DFT results

* orthorhombic KHg2 in Imma: revPBE E_form -0.29 eV per atom; vs experiment: formation enthalpy -18.5 kcal/mol (orthorhombic, 298 K)
* orthorhombic IrPdSi2 in Pmn21: PET-OMat-S (machine-learned potential) E_form -0.64 eV per atom
* CoAg2Cu in C2/m: DFT (PBEsol) E_form 0.34 eV per atom
* double perovskite Cs2AgInBr6 in Fm-3m: DFT (PBEsol) E_form -1.29 eV per atom
* trigonal Ge7Si5 in P3m1: DFT (PBEsol) E_form 0.04 eV per atom
* monoclinic TiBr3Cl in C2: r2SCAN+D3(BJ) E_form -1.63 eV per atom
* trigonal GeSe2 in P-3m1, two-dimensional crystal, 1 monolayer: PET-OMAD-S (machine-learned potential) (remark: doubtful: it includes the strain energy of another functional's geometry) E_form -0.16 eV per atom
* fluorite-type BaCl2: DFT (r2SCAN) E_form -2.94 eV per atom; vs experiment: BaCl2 (Pnma): formation enthalpy -860.1 kJ/mol, or -2.971 eV/atom (298.15 K)
* tetragonal NiAl4 in I4/m: revPBE (remark: doubtful: it includes the strain energy of another functional's geometry) E_form -0.18 eV per atom
* monoclinic InGa2AlP4 in Cm: PET-MAD-S 1.6 (machine-learned potential) E_form -0.51 eV per atom
* rhombohedral K2BiSbO6 in R3: DFT (LDA) E_form -1.49 eV per atom
* lautite (CuAsS): DFT (PBEsol) E_form -0.14 eV per atom; vs experiment: formation enthalpy -64.3 kJ/mol, or -0.222 eV per atom (at 298 K, by electromotive force measurements)
* orthorhombic La2YNbO7 in Ama2: SevenNet-0+D3(BJ) (machine-learned potential) E_form -3.38 eV per atom
* 3R-GaSe: r2SCAN+D3(BJ) E_form -0.68 eV per atom; vs experiment: GaSe (phase not stated): formation enthalpy -38 kcal/mol (298 K)
* hexagonal HfCoGa in P-62m: PET-OMat-S (machine-learned potential) E_form -0.55 eV per atom
* tetragonal CoNi3 in I4/mmm: DFT (PBEsol) E_form 0.00 eV per atom